Computed values

According to r2SCAN+U, iron trifluoride (#127) has a largest atomic moment of 4.08 μB, a magnetisation of 0.00 T and a lead of parallel spins over the best other order of -162 meV per magnetic atom. Experiment gives FeF3 (R-3c) a saturation magnetisation of 0.004 T (300 K, weak ferromagnetic moment). Experiment gives FeF3 (pyrochlore, Fd-3m) an ordered moment of 3.32 μB (for Fe, neutron diffraction).
According to r2SCAN+U, CsV2F6 (P63/mmc) has a largest atomic moment of 1.89 μB, a magnetisation of 0.00 T and a lead of parallel spins over the best other order of -10.9 meV per magnetic atom.
At the r²SCAN level, TaGdN2 (#194) shows a largest atomic moment of 6.87 μB, a magnetisation of 1.65 T, a size of the spin polarisation at Fermi level of 82 % and a lead of parallel spins over the best other order of 3 meV per magnetic atom.
At the PBE level, MnLiCs2Cl6 (#136) shows a largest atomic moment of 3.49 μB, a magnetisation of 0.17 T and a lead of parallel spins over the best other order of 1 meV per magnetic atom.
According to r2SCAN+rVV10, full-Heusler SnMnNi2 has a largest atomic moment of 3.82 μB, a magnetisation of 0.95 T, a size of the spin polarisation at Fermi level of 22 % and a lead of parallel spins over the best other order of 85 meV per magnetic atom. Experimentally, it has a saturation magnetisation of 0.754 T (full Heusler, approximate value).
According to r2SCAN+U, Ba3CrSn2O9 (C2/m) has a largest atomic moment of 1.74 μB, a magnetisation of 0.00 T and a lead of parallel spins over the best other order of -1 meV per magnetic atom.
According to r²SCAN, Ir6Mn6Ti (#65) has a largest atomic moment of 3.68 μB, a magnetisation of 0.00 T, a size of the spin polarisation at Fermi level of 0.0 % and a lead of parallel spins over the best other order of -432 meV per magnetic atom.
According to r²SCAN, SnNb3S6 (R-3m) has a largest atomic moment of 0.07 μB, a magnetisation of 0.01 T and a size of the spin polarisation at Fermi level of 0.0 %.
At the r²SCAN level, Ir2WHfSi2 (#11) shows a largest atomic moment of 0.29 μB, a magnetisation of 0.04 T, a size of the spin polarisation at Fermi level of 27 % and a lead of parallel spins over the best other order of 4 meV per magnetic atom.
At the r²SCAN level, Fe3Os2 (R-3m) shows a largest atomic moment of 2.88 μB, a magnetisation of 0.46 T, a size of the spin polarisation at Fermi level of 5 % and a lead of parallel spins over the best other order of -68 meV per magnetic atom.
According to r2SCAN+U, Ti2GdLiO6 (#11) (remark: the magnetic order is undecided) has a largest atomic moment of 6.87 μB, a magnetisation of 0.00 T and a lead of parallel spins over the best other order of 0.0 meV per magnetic atom.
At the r2SCAN+rVV10 level, Nb2CsCl5 (#107) shows a largest atomic moment of 1.22 μB, a magnetisation of 0.00 T, a size of the spin polarisation at Fermi level of 0.0 % and a lead of parallel spins over the best other order of -42 meV per magnetic atom.
At the PBE level, trirutile MoCr2O6 shows a largest atomic moment of 2.13 μB, a magnetisation of 0.00 T and a lead of parallel spins over the best other order of -47 meV per magnetic atom.
At the r²SCAN level, Ga2BeMn4Ti (#160) shows a largest atomic moment of 3.56 μB, a magnetisation of 0.54 T, a size of the spin polarisation at Fermi level of 18 % and a lead of parallel spins over the best other order of -165 meV per magnetic atom.
At the PBE level, FeCaO2 (#123) shows a largest atomic moment of 2.58 μB, a magnetisation of 0.74 T, a size of the spin polarisation at Fermi level of 64 % and a lead of parallel spins over the best other order of 94 meV per magnetic atom.
According to r²SCAN, AlFeLi2O4 (#31) has a largest atomic moment of 3.71 μB, a magnetisation of 0.00 T and a lead of parallel spins over the best other order of -7 meV per magnetic atom.
According to r²SCAN, MnPd2Be (P4/mmm) has a largest atomic moment of 4.08 μB, a magnetisation of 0.00 T, a size of the spin polarisation at Fermi level of 0.0 % and a lead of parallel spins over the best other order of -239 meV per magnetic atom.
According to r²SCAN, FeMn3P4 (#9) has a largest atomic moment of 2.02 μB, a magnetisation of 0.66 T, a size of the spin polarisation at Fermi level of 58 % and a lead of parallel spins over the best other order of 24 meV per magnetic atom.
At the r²SCAN level, KRh2Te2 (I4/mmm) shows a largest atomic moment of 0.38 μB, a magnetisation of 0.08 T, a size of the spin polarisation at Fermi level of 21 % and a lead of parallel spins over the best other order of 0.0 meV per magnetic atom.
According to r²SCAN, Na2AcCmPo4 (#10) has a largest atomic moment of 6.90 μB, a magnetisation of 0.00 T and a lead of parallel spins over the best other order of -2 meV per magnetic atom.
According to r2SCAN+U, TiCuBi2O6 (#14) has a largest atomic moment of 0.55 μB, a magnetisation of 0.00 T and a lead of parallel spins over the best other order of -119 meV per magnetic atom.
According to r²SCAN, La2Co3Si (R-3m) has a largest atomic moment of 0.81 μB, a magnetisation of 0.03 T, a size of the spin polarisation at Fermi level of 1 % and a lead of parallel spins over the best other order of -7 meV per magnetic atom.
At the r2SCAN+D4 level, 3R-NbSe2 (R3m) (remark: the magnetic order is undecided) shows a largest atomic moment of 0.55 μB, a magnetisation of 0.15 T, a size of the spin polarisation at Fermi level of 70 % and a lead of parallel spins over the best other order of 3 meV per magnetic atom.
At the r2SCAN+D4 level, MoCl2 (C2/m) shows a largest atomic moment of 0.69 μB, a magnetisation of 0.00 T and a lead of parallel spins over the best other order of -90 meV per magnetic atom.
According to r²SCAN, orthorhombic gallium ferrite (#33) has a largest atomic moment of 3.73 μB, a magnetisation of 0.00 T and a lead of parallel spins over the best other order of -246 meV per magnetic atom. Measurements on FeGaO3 (Pna21) find an ordered moment of 3.9 μB (Pc2_1n, for Fe, Fe1 site) and a saturation moment per atom of 0.09 μB (orthorhombic Pc2_1n, ceramic, 5 K, vibrating sample magnetometry).
At the r2SCAN+U level, FeHf(BO3)2 (P-1) (remark: the magnetic order is undecided) shows a largest atomic moment of 3.52 μB, a magnetisation of 0.00 T and a lead of parallel spins over the best other order of -0.5 meV per magnetic atom.
According to r²SCAN, EuN3F (#63) has a largest atomic moment of 6.67 μB, a magnetisation of 1.01 T and a lead of parallel spins over the best other order of 1 meV per magnetic atom.
According to r²SCAN, Eu2BrClF2 (#11) (remark: the magnetic order is undecided) has a largest atomic moment of 6.75 μB, a magnetisation of 1.29 T and a lead of parallel spins over the best other order of 0.0 meV per magnetic atom.
At the r2SCAN+U level, Fe2Rb7F11 (#15) shows a largest atomic moment of 3.45 μB, a magnetisation of 0.00 T and a lead of parallel spins over the best other order of -29 meV per magnetic atom.
At the r2SCAN+rVV10 level, wurtzite MnO (P63mc) shows a largest atomic moment of 3.86 μB, a magnetisation of 0.00 T and a lead of parallel spins over the best other order of -238 meV per magnetic atom. Measurements on MnO (Fm-3m) find an ordered moment of 4.79 μB (for Mn).
At the PBE level, Mn2Eu2S3I2 (#164) shows a largest atomic moment of 6.62 μB, a magnetisation of 0.16 T, a size of the spin polarisation at Fermi level of 100 % and a lead of parallel spins over the best other order of -34.2 meV per magnetic atom.
According to r²SCAN, MnKO2 (#12) has a largest atomic moment of 3.28 μB, a magnetisation of 0.86 T and a size of the spin polarisation at Fermi level of 100 %.